Simulation summary

At the rVV10 level, Ge2Y2Te5 (P-3m1) (-1.5% biaxial strain in the (0001) plane) shows an average volume per atom of 31.6 A^3/atom.

At the r2SCAN level, ZrMoN2 (P-3m1) shows an average volume per atom of 11.1 A^3/atom.

According to MACE-MPA-0 (machine-learned potential), Pt2Ni2GeSi3 (Pm) has an average volume per atom of 14.2 A^3/atom.

At the LDA level, NaNbO<sub>3</sub> (Pm-3m) shows an average volume per atom of 12.0 A^3/atom. Experiment gives it a volume of 12.24 Å³/atom (diffraction).

At the MACE-MPA-0 (machine-learned potential) level, cubic ZrO<sub>2</sub> (Fm-3m) (at 9 GPa) shows an average volume per atom of 11.0 A^3/atom. When ZrO2 (Fm-3m) at ambient pressure is measured, the volume is 10.99 Å³/atom (diffraction).

According to EAM (force field), Fe<sub>6</sub>CoPt (P4/mmm) (uniaxially strained by -1.2% along [110]) has an average volume per atom of 11.5 A^3/atom.

At the r2SCAN level, Y<sub>3</sub>Sc<sub>2</sub>In<sub>3</sub>N<sub>8</sub> (Cm) ((010) biaxial strain, ε = +3%) shows an average volume per atom of 13.7 A^3/atom.

According to rigid-ion Morse (force field), Ba<sub>2</sub>SiO<sub>4</sub> (Pnma) (at 6 GPa) has an average volume per atom of 15.3 A^3/atom. As measured, Ba2SiO4 (Pnma) at ambient pressure has a volume of 15.84 Å³/atom (diffraction).

At the SevenNet-l3i5 (machine-learned potential) level, stannite Cu<sub>2</sub>HgSnSe<sub>4</sub> (uniaxially strained by +1.5% along [001]) shows an average volume per atom of 25.6 A^3/atom. In experiments on unstrained Cu2HgSnSe4 (I-42m), the volume is 24.25 Å³/atom (diffraction).

According to r2SCAN, HfZr<sub>3</sub>CN<sub>3</sub> (Amm2) (uniaxially strained by -3.6% along [001]) has an average volume per atom of 11.9 A^3/atom.

According to EAM (force field), NiCu<sub>4</sub> (R-3m) has an average volume per atom of 11.6 A^3/atom.

According to MACE-MPA-0 (machine-learned potential), BeZnSe<sub>2</sub> (P3m1) has an average volume per atom of 20.7 A^3/atom.

According to PET-OMat-S (machine-learned potential), In<sub>8</sub>As<sub>5</sub>Sb<sub>3</sub> (Pmm2) (ordered Pmm2 structure with 54% unlike-atom pairs) has an average volume per atom of 32.2 A^3/atom.

According to LDA, Hf<sub>7</sub>ZrC<sub>8</sub> (C2/m) (at 10 GPa) has an average volume per atom of 11.6 A^3/atom.

According to PET-OMat-S (machine-learned potential), Na2VCS (P-6m2) has an average volume per atom of 20.1 A^3/atom.

According to GFN1-xTB (tight binding), SiSn (P6<sub>3</sub>mc) ((0001) biaxial strain, ε = -0.5%) has an average volume per atom of 27.3 A^3/atom.